Computed values

- tetragonal SnS2 [#136]: PBE+D3(BJ) crystal density 4.334 g/cm³, average distance from each atom to its closest neighbor 2.525 Å, unit-cell parameter a 6.071 Å, c 3.801 Å, closest interatomic contact involving tin 2.525 Å; vs measured: SnS2 (α): density 4.5 g/cm³
- hexagonal La5Ge3 [#193]: GGA-PBE crystal density 6.177 g/cm³, average distance from each atom to its closest neighbor 3.149 Å, unit-cell parameter a 9.034 Å, c 6.941 Å, ⟨d⟩ from the Ge site to its 11 NNs 3.450 Å; vs measured: a = 8.946, c = 6.893 Å (polycrystal, powder X-ray diffraction)
- CSi7 [R3m]: GGA-PBEsol crystal density 2.468 g/cm³, average distance from each atom to its closest neighbor 2.180 Å, unit-cell parameter a 3.656 Å, c 36.38 Å, ⟨d⟩ from the C site to its 4 NNs 2.112 Å
- trigonal ordered Si0.25Ge0.75 [#156]: GGA-PBEsol crystal density 4.644 g/cm³, average distance from each atom to its closest neighbor 2.418 Å, unit-cell parameter a 3.955 Å, c 12.99 Å, ⟨d⟩ from the Si site to its 4 NNs 2.412 Å
- TiSiC2 [P3m1], P3m1 order with 38% unlike pairs: GGA-PBE crystal density 3.514 g/cm³, average distance from each atom to its closest neighbor 1.943 Å, unit-cell parameter a 3.196 Å, c 21.37 Å
- rhombohedral LiBiNF [#160]: PBE+D3(BJ) crystal density 7.164 g/cm³, average distance from each atom to its closest neighbor 2.149 Å, unit-cell parameter a 3.347 Å, c 17.85 Å, ⟨d⟩ from the Bi site to its 3 NNs 2.255 Å
- monoclinic ordered Mg0.75Zn0.25S0.75Se0.25 [#6]: r²SCAN crystal density 2.870 g/cm³, average distance from each atom to its closest neighbor 2.408 Å, unit-cell parameter a 6.487 Å, b lattice parameter 4.021 Å, c 6.951 Å, angle β between the conventional lattice vectors a and c 90.18 °
- hexagonal AgSnN [#186]: r²SCAN crystal density 8.101 g/cm³, average distance from each atom to its closest neighbor 2.347 Å, unit-cell parameter a 3.278 Å, c 10.60 Å, ⟨d⟩ from the Ag site to its 3 NNs 2.747 Å
- tetragonal ordered Cd0.5Zn0.5GeSe2 [#99], P = 3 GPa: rev-vdW-DF2 crystal density 5.992 g/cm³, average distance from each atom to its closest neighbor 2.632 Å, ⟨d⟩ from the Se site to its 4 NNs 2.668 Å
- MgZn2N2 [P-3m1]: GGA-PBE crystal density 5.396 g/cm³, average distance from each atom to its closest neighbor 2.104 Å, unit-cell parameter a 3.342 Å, c 5.825 Å, ⟨d⟩ from the Mg site to its 6 NNs 2.352 Å
- half-Heusler LuNiBi, -1% (001) biaxial strain: GGA-PBEsol crystal density 11.91 g/cm³, average distance from each atom to its closest neighbor 2.717 Å, minimum distance from Lu to its nearest neighbors 2.717 Å, d_max from Lu to its first coordination shell 2.717 Å, strain perpendicular to the (001) plane 0.541 %
- TiW [Cmmm]: GGA-PBE crystal density 11.90 g/cm³, average distance from each atom to its closest neighbor 2.749 Å, unit-cell parameter a 3.172 Å, b lattice parameter 4.539 Å, c 4.491 Å, closest interatomic contact involving tungsten 2.749 Å
- tetragonal Ag2BC2 [#139]: GGA-PBE crystal density 6.322 g/cm³, average distance from each atom to its closest neighbor 1.777 Å, unit-cell parameter a 3.128 Å, c 13.46 Å, ⟨d⟩ from the Ag site to its 5 NNs 2.392 Å
- monoclinic Ge4WSiO8 [#10]: GGA-PBEsol crystal density 5.775 g/cm³, average distance from each atom to its closest neighbor 1.908 Å, unit-cell parameter a 7.928 Å, b lattice parameter 2.790 Å, c 8.195 Å, angle β between the conventional lattice vectors a and c 90.83 °
- rhombohedral AuAlNBr [#160]: PBE+D3(BJ) crystal density 6.605 g/cm³, average distance from each atom to its closest neighbor 2.127 Å, unit-cell parameter a 3.807 Å, c 19.10 Å, ⟨d⟩ from the Au site to its 3 NNs 2.205 Å
- monoclinic Ga3As2Sb [#8]: r²SCAN crystal density 5.385 g/cm³, average distance from each atom to its closest neighbor 2.485 Å, unit-cell parameter a 21.38 Å, b lattice parameter 4.123 Å, c 7.135 Å, angle β between the conventional lattice vectors a and c 109.5 °